Calculated properties

Calculations on defect chalcopyrite CdIn2Se4 (I-4) with PBE yield a highest zone-centre vibration of the computed cell of 201.0 cm⁻¹.
Calculations on trigonal InAl<sub>2</sub>NP<sub>2</sub> (P3m1) with PBE yield a volume of 19 Å³ per atom.
With r2SCAN, we obtain for the (10-11) surface of Cu2Al3 (R-3m) (7.3 Å film) a work function of 4.3 eV.
With PBE0@PBE, we obtain for the (100) surface of InGaAl2N4 (I-4) (6.8 Å film) an electron affinity of 4.0 eV.
With GW (G0W0@PBE), we obtain for tetragonal CsPbBrCl<sub>2</sub> (P4/mmm) a calculated band gap of 2.9 eV. In experiments on CsPbBrCl2 (alloy, Pnma), the band gap is 2.88 eV.
With HSE06, we obtain for rhombohedral Si<sub>2</sub>GeSn(11-20) (R3m) (slab thickness 6.2 Å, H-passivated) a calculated smallest direct gap of 2.112 eV.
Calculations on the Se<sub>Br</sub> defect in rhombohedral Cs<sub>2</sub>ClBr (R-3m) (substitution level 1/7) with r2SCAN (remark: doubtful: it includes the strain energy of another functional's geometry) yield a substitution energy of 3.2 eV.
Calculations on TaTi2Si3C6 (P3m1) with PBEsol yield a lattice constant a of 3.186 Å and a lattice constant c of 16.02 Å.